DFT results

## YWB₄ (P6/mmm)
LDA results
volume per atom: 10 Å3/atom

## Al₂Ge₂O₇ (C2/m)
EV93 results
mean clamped-ion dielectric constant: 3.213
long-wavelength refractive index n_∞ averaged over polarisation directions: 1.792

## YSc₂InN (P4/mmm), -0.75% uniaxial deformation along [110]
HSE12 results
computed VBM–CBM gap: 0.0 eV

## CaYPt₂ (Fm-3m)
rMS-RPBEl results
density of states within about 0.2 eV of the Fermi energy: 0.425 states/eV per atom
average Fermi velocity: 8.362 10⁵ m/s

## Ta₃NbMo₂ (P4/mmm)
vdW-DF3-opt1 results
ΔH_f: -0.1 eV per atom

## CsNa₂BiBr₆ (R3), -1.2% (0001) biaxial strain
PBEsol results
volume per atom: 34 Å3/atom

## Sc₃AlSi₂ (Immm)
HSE06 results
volume per atom: 19 Å3/atom

## CaMg₂SeS₂ (Immm)
r²SCAN results
mean clamped-ion dielectric constant: 5.077
long-wavelength refractive index n_∞ averaged over polarisation directions: 2.253

## CaZn2O3 (Immm)
rigid-ion Morse (force field) results
volume per atom: 11 Å3/atom

## Cd3SnS2Te2 (P3m1), at 6 GPa
HSE06 results
a-axis lattice constant: 4.143 Å
cell length c: 15.22 Å
crystal density: 5.691 g/cm³
average distance from each atom to its closest neighbor: 2.599 Å
mean bond length between the Sn site and its 4 nearest neighbours: 2.918 Å

## GeSi5C5Sn (P3m1), +1.6% biaxial strain in the (0001) plane
HSE06 results
computed VBM–CBM gap: 0.0 eV

## BaSrPF (P4/nmm)
r²SCAN results
crystal density: 4.099 g/cm³
average distance from each atom to its closest neighbor: 2.848 Å
a-axis lattice constant: 5.152 Å
cell length c: 8.392 Å
mean bond length between the P site and its 4 nearest neighbours: 3.020 Å

## ThOHI (R-3m)
r2SCAN+D4 results
m_e*: 1.98 m_0

## CsRbCd₂P₂ (P4mm), +0.8% (001) biaxial strain
rev-vdW-DF2 results
computed VBM–CBM gap: 0.4 eV

## AuAg₂In (I4/mmm)
r2SCAN+rVV10 results
density of states within about 0.2 eV of the Fermi energy: 0.288 states/eV per atom
average Fermi velocity: 11.89 10⁵ m/s

## SnSi₄Ge₂C (Pm), +2% (001) biaxial strain
r²SCAN results
frequency of the lowest Γ-point optical mode (negative values denote imaginary frequencies): 66.28 cm^-1

## Sn₂Pb₂CGe₃ (Pmm2)
MS2 results
density of states within about 0.2 eV of the Fermi energy: 0.184 states/eV per atom

## Ca₂SSe (P4/mmm)
HSE06+BSE results
589 nm refractive index with excitonic contributions included: 2.525

## NaH₂N (Pmmn)
HSEsol results
computed VBM–CBM gap: 3.3 eV

## CuGa₂AsS₂ (I-4m2)
PBEsol+D3(BJ) results
remark: without LO-TO splitting
highest Γ-point phonon frequency: 364 cm^-1

## Ti₂TaNi (P4/mmm)
HSE06 results
K_0: 169 GPa

## lithium tetrathioantimonate (I-42m)
vdW-DF3-opt2 results
ΔH_f: -1.0 eV per atom

## CrMo4 (R-3m)
r²SCAN results
remark: without LO-TO splitting
highest Γ-point phonon frequency: 250 cm^-1

## AuB₃ (P-6m2), constrained to the IrB₃ lattice
PBEsol results
e-ph resistivity at 300 K (I ∥ ab): 9.885 μΩ-cm
phonon resistivity ρ_ph parallel to c at T = 300 K: 6.656 μΩ-cm
λ_ep: 0.158
electronic mean free path at T = 300 K: 33.06 nm

## YZnSn2 (P4/nmm), +1% biaxial strain in the (001) plane
PBEsol results
density of states within about 0.2 eV of the Fermi energy: 0.421 states/eV per atom
total energy per atom referenced to zero strain: 1.810 meV/atom
mean in-plane normal stress in the tension-positive convention: 1.317 GPa

## InZn₃GaSe₆ (R3m)
BEEF-vdW results
volume per atom: 25 Å3/atom

## K₂NaLiSSe (Pmm2), +0.5% (100) biaxial strain
WC results
volume per atom: 25 Å3/atom

## LaPtGe₂Al (I4mm), constrained to the LaPtGe₂Si lattice
OFR2 results
density of states within about 0.2 eV of the Fermi energy: 0.379 states/eV per atom

## MgZnO₂ (P4/mmm), -3% uniaxial deformation along [110]
B3LYP results
computed smallest valence-to-conduction band gap at the same k-point: 5.126 eV
lab value: MgZnO2 (alloy, P63mc): band gap = 4.5 eV (film)

## HfPtZn4 (P6/mmm)
PBEsol results
frequency of the lowest Γ-point optical mode (negative values denote imaginary frequencies): 65.53 cm^-1
e-ph resistivity at 300 K (I ∥ ab): 18.75 μΩ-cm
phonon resistivity ρ_ph parallel to c at T = 300 K: 13.07 μΩ-cm
λ_ep: 0.295
electronic mean free path at T = 300 K: 11.29 nm

## YZrNi₄Ga₂ (P-6m2)
MACE-MPA-0 (machine-learned potential) results
ΔH_f: -0.6 eV per atom

## Be₂Ru (P6₃/mmc)
r²SCAN results
e-ph resistivity at 300 K (I ∥ ab): 42.92 μΩ-cm
phonon resistivity ρ_ph parallel to c at T = 300 K: 39.67 μΩ-cm
λ_ep: 0.625
electronic mean free path at T = 300 K: 2.965 nm